Simulation summary

When Nd2MnPdO6 (space group No. 14) is calculated with r2SCAN+U, the energy of formation is -2.57 eV per atom.
When BaBe3O4 (space group No. 190) is calculated with HSE06, the energy of formation is -2.81 eV per atom.
When CaMg2N2 (space group P-3m1) is calculated with r2SCAN+rVV10, the energy of formation is -1.03 eV per atom.
We ran r²SCAN on MgGa (space group No. 88) and found that its energy of formation is -0.17 eV per atom. In experiments on it, the formation enthalpy is -26 kJ/mol (referred to solid Mg and solid Ga).
When CsMg4P3 (space group P4/mmm) is calculated with HSE06, the energy of formation is -0.76 eV per atom.
We ran r2SCANh on huntite-type YAB and found that its energy of formation is -3.11 eV per atom.
When Y3AlO6 (space group Cmc21) is calculated with r2SCAN0, the energy of formation is -3.80 eV per atom.
We ran r2SCAN+rVV10 on lithium iodide (space group No. 186) and found that its energy of formation is -1.36 eV per atom. Experimentally, LiI (cubic, Fm-3m) has a formation enthalpy of -270.3 kJ/mol (298 K).
When RbCaSb (space group No. 129) is calculated with r²SCAN, the energy of formation is -1.00 eV per atom.
We ran r²SCAN on Ti5Si2N3 (space group No. 166) and found that its energy of formation is -1.44 eV per atom.
We ran r²SCAN on Y4MnSe7 (space group Cm) and found that its energy of formation is -1.95 eV per atom.
When epsilon-ditungsten carbide is calculated with PBEsol, the energy of formation is -0.07 eV per atom. Experimentally, W2C (phase not stated) has a formation enthalpy of -6.3 kcal/mol (298 K, combustion calorimetry).
When Ba5Bi2O2 (space group P4/mmm) is calculated with r²SCAN, the energy of formation is -1.90 eV per atom.
When AlW3O8 (space group No. 2) is calculated with r2SCAN+U, the energy of formation is -2.28 eV per atom.
When MgPb2Bi2 (space group No. 36) is calculated with r2SCAN+rVV10, the energy of formation is -0.07 eV per atom.
We ran r²SCAN on BaRhIn4 (space group Pmma) and found that its energy of formation is -0.54 eV per atom.
When YAu3Ga2 (space group C2/m) is calculated with r²SCAN, the energy of formation is -0.58 eV per atom.
When TlBS2 (space group No. 166) is calculated with r2SCAN+rVV10, the energy of formation is -0.56 eV per atom.
When CdZn4Se4S (space group No. 82) is calculated with r²SCAN, the energy of formation is -0.85 eV per atom.
We ran r²SCAN on Zr4PbC3 (space group No. 166) and found that its energy of formation is -0.90 eV per atom.
We ran r2SCAN+U on Pb2V3O9 (space group No. 9) and found that its energy of formation is -2.17 eV per atom.
When Bi2GeTe4 (space group No. 166) is calculated with rev-vdW-DF2, the energy of formation is -0.18 eV per atom. In the lab, Bi2GeTe4 (R-3m) shows a formation enthalpy of -149.8 kJ/mol (powder, 298 K, EMF of concentration cells).
We ran r²SCAN on Mg4Ag3 (space group No. 139) and found that its energy of formation is -0.19 eV per atom.
We ran r²SCAN on Zr2GeSi3 (space group Pmmn) and found that its energy of formation is -0.64 eV per atom.